Relaxed structures from a DFT study of interstitial Mn in GeO2 (P42/mnm)

They can include metastable forms and reference structures, such as a clean host or a free molecule. Learned potentials proposed many of the starting structures, and made any amorphous part.

A periodic cell (Ge32MnO64, charge +5, net moment 4 μB), relaxed in HSE06 with forces of up to 0.17 eV/Å left:
97
Lattice="0 8.8233 -5.7402 8.8233 0 -5.7402 -8.8233 0 -5.7402" pbc="T T T"
O 0.97 8.104 -15.951
O -1.293 7.464 -14.378
O 1.301 5.772 -14.338
O 0.821 3.632 -12.91
O -0.879 5.271 -12.918
Ge -2.173 6.587 -12.925
Ge 2.204 6.62 -12.899
O -3.51 7.966 -12.938
O 0.873 8.015 -12.915
O 5.261 7.959 -12.914
O 1.26 1.523 -11.474
O -1.364 3.044 -11.474
O 3.064 3.094 -11.474
Ge -4.348 4.383 -11.474
Ge -0.065 4.455 -11.474
Ge 4.426 4.46 -11.474
O -3.066 5.773 -11.474
O 1.317 5.797 -11.474
O 5.752 5.77 -11.474
O -5.681 7.294 -11.474
O -1.379 7.47 -11.474
O 3.056 7.475 -11.474
Ge -0.081 8.748 -11.474
Mn -6.618 8.817 -11.474
Ge 4.407 8.8 -11.474
Ge 8.453 8.814 -11.474
O 5.284 3.58 -10.055
O -0.907 0.857 -10.006
Ge -2.265 2.221 -10.036
Ge 2.153 2.426 -10.013
O -3.552 3.55 -10.028
O 0.821 3.632 -10.038
O -5.245 5.188 -10.034
O -0.879 5.271 -10.03
O 3.548 5.269 -10.03
Ge -6.578 6.398 -9.994
Ge -2.173 6.587 -10.024
Ge 2.204 6.62 -10.05
Ge 6.592 6.582 -10.021
O -3.509 7.966 -10.011
O 0.874 8.015 -10.033
O 5.26 7.959 -10.034
Ge 0.01 0.061 -8.579
O -3.129 1.363 -8.564
O 1.372 1.395 -8.649
O 5.694 1.362 -8.644
O -1.351 3.047 -8.621
O 7.472 3.047 -8.587
O -5.7 3.062 -8.577
O 3.123 3.062 -8.631
Ge -4.36 4.42 -8.577
Ge -0.048 4.415 -8.588
Ge 4.463 4.42 -8.631
Ge 8.776 4.416 -8.62
O -3.061 5.775 -8.614
O 1.3 5.772 -8.61
O 5.762 5.775 -8.594
O -5.784 7.444 -8.644
O 3.039 7.444 -8.564
O -1.292 7.464 -8.57
Ge -4.424 8.771 -8.583
Ge 4.399 8.772 -8.625
O 3.514 0.831 -7.177
O -0.847 0.878 -7.156
Ge 6.558 2.221 -7.172
Ge -2.183 2.263 -7.188
Ge 2.271 2.251 -7.218
Ge -6.67 2.426 -7.195
O 0.874 3.535 -7.168
O 5.272 3.55 -7.18
O -3.539 3.58 -7.153
O -0.862 5.249 -7.161
O 3.579 5.188 -7.175
O -5.275 5.269 -7.179
Ge 2.245 6.398 -7.214
Ge -2.231 6.582 -7.187
O -5.384 0.721 -6.993
O 0.97 8.104 -6.997
Ge -4.042 0.022 -5.734
O 1.335 1.342 -5.734
O 5.752 1.324 -5.734
O -3.008 1.425 -5.734
O 3.079 3.026 -5.734
O -1.329 3.066 -5.734
Ge -0.016 4.384 -5.734
O 1.344 5.727 -5.734
O -1.396 7.404 -5.734
O -5.384 0.72 -4.476
O 3.512 0.831 -4.291
O -0.847 0.877 -4.312
Ge -2.183 2.263 -4.279
O 0.873 3.536 -4.299
O -0.862 5.25 -4.307
Ge 2.269 2.252 -4.25
Ge 0.01 0.062 -2.889
O 1.372 1.395 -2.819
O -0.907 0.858 -1.462
